formula; symmetry; case; experiment; method; result
BiNbTe₄; Imma; (010) in-plane biaxial strain of -0.5%; -; r²SCAN; "longest distance from Te to its first shell of neighbours 3.374 Å; strain normal to the (010) plane 0.632 %"
SiO₂; I4̄m2; (100) in-plane biaxial strain of +1.5%; unstrained SiO2 (P3221): volume 12.55 Å³/atom (diffraction); Vashishta (force field); volume 21.0 Å³ per atom
Hf₂Cd; I4/mmm; constrained to the Ti₂Cd lattice; -; TPSS; "density of states within about 0.2 eV of the Fermi level 0.616 states/eV per atom; mean Fermi velocity 4.214 10⁵ m/s"
Mo₃CrN₄; P3̄m1; ε_[11̄00] = -1.6%, uniaxial; -; r²SCAN; volume 9.4 Å³ per atom